Computed values

According to r2SCAN meta-GGA, AgCo₂Cu (space group R3̄m, No. 166) has a magnetization M of 0.92 μB per atom.

According to r2SCAN meta-GGA, LaNi₉Y₂ (space group R3̄m, No. 166) has an electronic DOS in a window of about ±0.4 eV centered on the Fermi energy of 0.952 states/eV per atom.

At the DFT (PBEsol) level, a neutral native S interstitial (Sᵢ) in Cd₆S₅Se (space group Cm, No. 8) (24-atom cell, μ_i = μ_i(pure element)) (remark: doubtful: it relaxed to a cell whose proportions differ from the given one's by over 8%) shows a formation energy of 1.39 eV.

At the r²SCAN+rVV10 level, the (001) surface of HfFeGe (space group I4/mmm) (19.7 Å film) (remark: doubtful: it includes the strain energy of another functional's geometry) shows a surface energy of 1.99 J m-2.

According to vdW-DF-C09, Ag substituting for Zn in ScPt6Zn (space group P4/mmm) (1 in 4) (remark: doubtful: it includes the strain energy of another functional's geometry) has a ΔE_sub of 1.72 eV.

Experiment gives Ag2BaGeS4 (I-42m) a band gap of 2.02 eV (powder, UV-Vis-NIR diffuse reflectance). At the HSE06 hybrid DFT level, Ag₂BaGeS₄ (space group I222, No. 23) shows a calculated bandgap energy of 1.67 eV.

According to r2SCAN meta-GGA, a neutral vacancy on the Si sublattice (V(Si)) in C₄Hf₂NbSi (space group Pmc2₁, No. 26) (supercell of 32 atoms) has a mean radial shift ⟨Δr⟩ of the defect's first neighbours (negative if inward) of 0.266 Å and a maximum host-atom displacement of 0.341 Å.

According to PBEsol+DMFT, FeGaHfIr(110) (space group F4̄3m, No. 216) (slab thickness = 8.7 Å) has a max. long-lived d moment (PM state) of 1.916 μB, a maximum instantaneous local moment of a d shell of 2.373 μB and a QP mass enhancement of 2.997.

At the OFR2 level, Cl₂Mn₂S (space group C2/m, No. 12) shows a maximum local spin moment of 4.352 μB.

According to HSE06 hybrid DFT, AgBaBiSr(110) (space group F4̄3m, No. 216) (slab thickness = 5.7 Å) has a surface energy of 0.44 J m-2.

At the DFT (PBEsol) level, GaMgSc (space group P6̄2m, No. 189) shows an elastic modulus C33 of 122.6 GPa, an elastic modulus C44 of 70.83 GPa, a Poisson's ratio (Voigt–Reuss–Hill average) of 0.193, a longitudinal sound speed in the polycrystalline material of 5.982 km/s, a polycrystalline transverse sound velocity of 3.691 km/s and an elastic-constant Debye temperature T_D of 450.3 K.

According to r²SCAN+SOC, the (110) surface of HfPd5In4 (space group P4/mmm) (4.7 Å film) has an electronic DOS in a window of about ±0.2 eV centered on the Fermi energy of 0.504 states/eV per atom.

According to HSE12s, Al₂GdSi₂ (space group P3̄m1, No. 164) has an electronic DOS in a window of about ±0.4 eV centered on the Fermi energy of 0.268 states/eV per atom, a spin polarization around the Fermi energy of 10.77 % and a maximum local spin moment of 7.155 μB.

At the HSE06 hybrid DFT level, a neutral vacancy on the Ta sublattice (V(Ta)) (15-fold site) in Ga₂NTa₄ (space group Pbam, No. 55) (supercell of 28 atoms) shows an electronic DOS in a window of about ±0.4 eV centered on the Fermi energy of 0.300 states/eV per atom.

At the r2SCAN meta-GGA level, WRu3Al2 (space group P4/mmm) shows a lattice parameter a of 3.019 Å, a unit-cell parameter c of 9.098 Å, a mass per unit volume of 10.83 g/cm^3, a ⟨d_NN⟩ of 2.597 Å and a minimum nearest-neighbour distance of 2.557 Å.

According to HSE06 hybrid DFT, AlBaZn₂ (space group R3m, No. 160) has an electronic DOS in a window of about ±0.2 eV centered on the Fermi energy of 0.507 states/eV per atom and a Fermi velocity averaged over the Fermi surface of 5.672 10⁵ m/s.